Computed values

Crystal & Symmetry & Case & Method & Remark & Result & measured \\
\hline
PdIn2 & Fddd & (010) surface, 12.3 Å film & r²SCAN & - & density of states within about 0.2 eV of the Fermi level 0.416 states/eV per atom & - \\
tetragonal Al2 Mn1 Pd1 & P4/mmm & - & optB86b-vdW+SOC & - & density of states within about 0.2 eV of the Fermi level 0.452 states/eV per atom; largest spin moment on one atom 2.045 μB; largest orbital moment on one atom, in size 0.023 μB & - \\
orthorhombic Ga1 Ti3 & Pmmn & (001) face, 10.2 Å thick film & HISS & - & density of states within about 0.2 eV of the Fermi level 0.553 states/eV per atom & - \\
tetragonal Cu1 Ge2 Hf1 & P4/nmm & (101) face, 3.5 Å thick film & rev-vdW-DF2 & - & density of states within about 0.2 eV of the Fermi level 0.565 states/eV per atom & - \\
tetragonal Ge1 Ho1 Ti1 & P4/nmm & - & SCAN+rVV10 & - & density of states within about 0.2 eV of the Fermi level 0.678 states/eV per atom; spin polarisation near the Fermi level 14.42 %; largest spin moment on one atom 4.087 μB & ordered moment = 10 μB (for Ho, at 2 K, by neutron diffraction, on a powder) \\
tetragonal Al5 Mn2 V1 & I4/mmm & (100) face, 9.5 Å thick film & r²SCAN & doubtful & density of states within about 0.2 eV of the Fermi level 0.378 states/eV per atom; spin polarisation near the Fermi level -20.33 %; largest spin moment on one atom 3.472 μB & - \\
tetragonal Ag1 Hf1 Zr1 & P4/nmm & (100) face, 4.6 Å thick film & GGA-PBEsol & - & density of states within about 0.2 eV of the Fermi level 1.230 states/eV per atom & - \\
orthorhombic Cr1 Ir5 & Cmmm & - & mBEEF & - & density of states within about 0.2 eV of the Fermi level 0.734 states/eV per atom; spin polarisation near the Fermi level 20.63 %; largest spin moment on one atom 2.101 μB & - \\
monoclinic Mo1 Nb6 & C2/m & - & r²SCAN & - & density of states within about 0.2 eV of the Fermi level 1.199 states/eV per atom & - \\
Ba2CuZn & R3m & (11-20) surface, 8.9 Å film & GGA-PBEsol & - & density of states within about 0.2 eV of the Fermi level 0.953 states/eV per atom & - \\
3R-calcium digermanide & R$\bar{3}$m & - & DFT-LDA & - & density of states within about 0.2 eV of the Fermi level 0.199 states/eV per atom; mean Fermi velocity 4.595 10⁵ m/s & - \\
tetragonal Al5 Co4 Nb1 & P4/mmm & (110) face, 4.0 Å thick film & r²SCAN & doubtful & density of states within about 0.2 eV of the Fermi level 0.859 states/eV per atom & - \\
rhombohedral C1 Cr1 Ti1 & R3m & (11$\bar{2}$0) face, 8.9 Å thick film & MS-B86bl & - & density of states within about 0.2 eV of the Fermi level 0.643 states/eV per atom & - \\
Sc2Ru3In & Cmmm & (100) surface, 4.4 Å film & HSE & - & density of states within about 0.2 eV of the Fermi level 0.905 states/eV per atom & - \\
tetragonal Mg5 Ni1 Zn4 & P4/mmm & - & DFT-LDA & - & density of states within about 0.2 eV of the Fermi level 0.340 states/eV per atom & - \\
As2 Ir1 La1 & - & slab model of the (11$\bar{2}$0) surface, approximately 10 Å thick, indexed in the ordered unit cell, with Ce on the outermost La sites & GGA-PBEsol & - & density of states within about 0.2 eV of the Fermi level 1.238 states/eV per atom; spin polarisation near the Fermi level 57.80 %; largest spin moment on one atom 0.813 μB & - \\
rhombohedral Ag2 Mg2 Sn2 Sr1 & R$\bar{3}$m & (10$\bar{1}$0) face, 4.1 Å thick film & DFT-LDA & doubtful & density of states within about 0.2 eV of the Fermi level 0.337 states/eV per atom & - \\
monoclinic Hf2 N3 Zr2 & C2/m & (110) face, 9.2 Å thick film & HSE12s+SOC & - & density of states within about 0.2 eV of the Fermi level 0.464 states/eV per atom & - \\
NiAu2Zn2 & - & (001) film, about 11 Å thick (on the ordered crystal's own axes), with Li for the outermost Zn & r²SCAN & - & density of states within about 0.2 eV of the Fermi level 0.382 states/eV per atom & - \\
tetragonal Al1 Fe5 Mn2 & I4/mmm & - & GGA-PBEsol & - & density of states within about 0.2 eV of the Fermi level 1.234 states/eV per atom; spin polarisation near the Fermi level 41.46 %; shear modulus (Hill average) 84.67 GPa; Young's modulus (Hill average) 224.1 GPa; elastic constant C11 365.6 GPa; elastic constant C12 72.51 GPa & - \\
tetragonal Pd3 V2 & I4/mmm & (110) face, 3.8 Å thick film & r2SCAN+D3(BJ)-ATM & - & density of states within about 0.2 eV of the Fermi level 1.156 states/eV per atom & - \\
Nb2Au & P4/nmm & (100) surface, 8.4 Å film & GGA-PBEsol & - & density of states within about 0.2 eV of the Fermi level 0.803 states/eV per atom & - \\
Ti4PtZn & P4/mmm & (101) surface, 8.9 Å film & HSE & - & density of states within about 0.2 eV of the Fermi level 0.696 states/eV per atom & - \\
Ni2 Sb2 Y1 & - & slab model of the (100) surface, approximately 9 Å thick, indexed in the ordered unit cell, with Cu on the outermost Ni sites & r²SCAN & - & density of states within about 0.2 eV of the Fermi level 0.513 states/eV per atom & - \\
tetragonal Cr1 Fe1 Nb1 Ta1 & P4mm & - & r²SCAN & - & density of states within about 0.2 eV of the Fermi level 0.683 states/eV per atom; mean Fermi velocity 3.939 10⁵ m/s; spin polarisation near the Fermi level 4.60 %; largest spin moment on one atom 1.659 μB & - \\
orthorhombic Ba1 Ga2 Si2 Sr2 & Immm & (100) face, 10.4 Å thick film & GGA-PBEsol & - & density of states within about 0.2 eV of the Fermi level 0.806 states/eV per atom & - \\
Zr2AuAl2 & P4/mbm & (100) surface, 16.4 Å film & HSE & - & density of states within about 0.2 eV of the Fermi level 0.306 states/eV per atom & - \\
PtAuAg2 & Pmm2 & (110) surface, 4.6 Å film & vdW-DF-cx & - & density of states within about 0.2 eV of the Fermi level 0.482 states/eV per atom & - \\
tetragonal Al4 V5 & I4/mmm & (110) face, 6.1 Å thick film & GGA-PBEsol & - & density of states within about 0.2 eV of the Fermi level 0.732 states/eV per atom & - \\
hexagonal Ga1 Ge2 Hf3 Ir3 & P$\bar{6}$2m & (10$\bar{1}$0) face, 16.9 Å thick film & HSE & - & density of states within about 0.2 eV of the Fermi level 0.353 states/eV per atom & - \\
Y5PdIn4 & P4/mmm & (110) surface, 5.0 Å film & DFT-LDA & - & density of states within about 0.2 eV of the Fermi level 0.968 states/eV per atom & - \\
rhombohedral Ni3 Rh2 & R$\bar{3}$m & (10$\bar{1}$1) face, 6.7 Å thick film & r²SCAN & - & density of states within about 0.2 eV of the Fermi level 1.075 states/eV per atom; spin polarisation near the Fermi level -49.13 %; largest spin moment on one atom 1.079 μB & - \\